DFT results

- Pb4SeTe4Zn in R3m: r²SCAN volume 33 Å³ per atom
- S6SeTeV4 in P1: r²SCAN+D3(BJ) energy of formation -1.0 eV per atom
- SiSn in P63mc: r²SCAN onset of strong absorption (10 per μm) 1.955 eV, reflectance at 589 nm 44.25 %, refractive index at 589 nm 4.835, extinction coefficient at 589 nm 0.802, refractive index at 193 nm 0.781, extinction coefficient at 193 nm 2.406
- Cu3Pt5 in Cmmm: GGA-PBEsol elastic Debye temperature 289.9 K
- Rn in Im-3m: r²SCAN+rVV10 energy relative to the fcc structure 11.20 meV/atom
- Al3Np in Pm-3m, +1.5% strain applied along the [110] axis: r²SCAN (remark: not the ground state) density of states within about 0.2 eV of the Fermi level 1.026 states/eV per atom, mean Fermi velocity 2.505 10⁵ m/s, spin polarisation near the Fermi level 60.08 %, largest spin moment on one atom 3.431 μB, energy relative to the unstrained cell 2.194 meV/atom, uniaxial stress, positive in tension 2.444 GPa [experiment: unstrained Al3Np (Pm-3m): ordered moment = 1.3 μB (polycrystal, for Np, neutron diffraction and 237Np Mössbauer spectroscopy)]
- GeSSc4Te6 in P-3m1: rev-vdW-DF2 calculated band gap 0.0 eV
- MoPtTi2 in P4/mmm: MS1 energy of formation -0.7 eV per atom